First-principles data

crystal; space group; system; method; remark; result; measured
MnPd8; I4/mmm; -; PBEsol; -; magnetic moment 0.57 Bohr magnetons per atom; -
Pb2Zn3STe4; R3m, #160; -; r2SCAN; -; "density ρ 5.885 g cm⁻³; average nearest-neighbor distance 2.671 Å; unit cell dimension a 4.255 Å; unit-cell parameter c 62.24 Å; average distance from the Pb site to its 4 nearest neighbors 3.155 Å"; -
AlPTe2Se2; P1, #1; -; AM05; doubtful; m_h* (harmonic average over directions) 0.732 m₀; -
ZnIn3AsSe4; P1, #1; P1 ordered phase, 50% dissimilar pairs; PET-OMAD-S (machine-learned potential); -; average volume per atom 27.1 Å^3/atom; -
HgAl4Sb4Te; R3m, #160; -; PET-OMAD-S (machine-learned potential); -; "stiffness matrix element C44 21.40 GPa; ν_H 0.288; isotropic aggregate V_P 4.016 km s⁻¹; transverse acoustic velocity v_T in polycrystalline form 2.191 km s⁻¹; elastic Debye temperature θ_D 233.9 K"; -
La2In2Ge; Cmcm, #63; -; r2SCAN; -; formation energy from the elements -0.76 eV/atom; -
Cs2NaMnH6; P-3m1, #164; -; HSE06; -; max. atomic spin moment m_s 2.141 μ_B; -
Ta4Co7Ag; R-3m, #166; -3% strain along [1-100], no Poisson relaxation; r2SCAN; -; "mean density of states in a window of roughly ±0.4 eV centred on E_F 1.030 states/eV per atom; spin polarization P close to the Fermi level -1.33 %; max. atomic spin moment m_s 1.609 μ_B; ΔE vs. the undeformed cell 12.92 meV per atom; σ (uniaxial, tension positive) -11.13 GPa"; -
TiReCo4; F-43m, #216; -; MACE-MPA-0 (machine-learned potential); -; formation energy from the elements -0.09 eV/atom; -
ScInGaCrO6; R3, #146; -; r2SCAN+rVV10; -; max. atomic spin moment m_s 2.560 μ_B; -
BaSbAs; P21/m, #11; +1% strain along [001], no Poisson relaxation; r2SCAN; -; "average nearest-neighbor distance 2.961 Å; shortest center-to-vertex distance in the Sb coordination polyhedron 2.905 Å; longest Sb bond length in the first coordination shell 2.905 Å"; -
Pd5Cu2Sb; I4/mmm, #139; -; LDA; -; mean density of states in a window of roughly ±0.2 eV centred on E_F 0.453 states/eV per atom; -
Hf2N2O; C2/m; +1% biaxial strain in the (001) plane; PBEsol; -; average electron effective mass 1.15 m₀; -
MgLuCu2; Cmcm, #63; -; r2SCAN-L; doubtful: it includes the strain energy of another functional's geometry; relative energy E_rel (reference: Fm-3m structure) 52.61 meV per atom; -
Hf2ZrTiO8; P-42m, #111; (001)-plane biaxial strain: -1%; r2SCANh; -; computed band-gap energy 4.78 eV; -
TiNi5Cu2; I4/mmm, #139; -; EAM (force field); -; average volume per atom 11.7 Å^3/atom; -
RuNi7Si8; Cm, #8; -; PBEsol; -; average volume per atom 12.1 Å^3/atom; -
In7GaSb5As3; P3m1, #156; under 8 GPa pressure; r2SCAN; -; average volume per atom 28.2 Å^3/atom; -
PbGe3Te4; R3m, #160; under 2 GPa pressure; MS2; -; average volume per atom 27.0 Å^3/atom; -
MnRu; Pm-3m, #221; -; PBEsol+SOC; -; "mean density of states in a window of roughly ±0.2 eV centred on E_F 0.648 states/eV per atom; max. atomic spin moment m_s 2.902 μ_B; maximum magnitude of the site-projected orbital moment 0.029 μ_B"; -
rock-salt InAs; Fm-3m; at 3 GPa; BLYP; -; average volume per atom 24.6 Å^3/atom; InAs (F-43m) at ambient pressure: volume = 27.79 Å³/atom (diffraction)
In5CN4; I4/m, #87; -; PET-OMAD-S (machine-learned potential); -; frequency of the lowest Γ-point optical mode (negative values denote imaginary frequencies) 128.2 1/cm; -
Kr; Im-3m; -; rVV10; -; ΔE vs. HCP 7.34 meV per atom; -
CsUF6; R-3, #148; -; SOGGA; -; "modulus of rigidity (Hill average) 6.21 GPa; Young's modulus (Voigt–Reuss–Hill average) 15.62 GPa; stiffness matrix element C11 26.14 GPa; stiffness matrix element C12 6.83 GPa; stiffness matrix element C13 2.20 GPa; stiffness matrix element C33 22.97 GPa"; -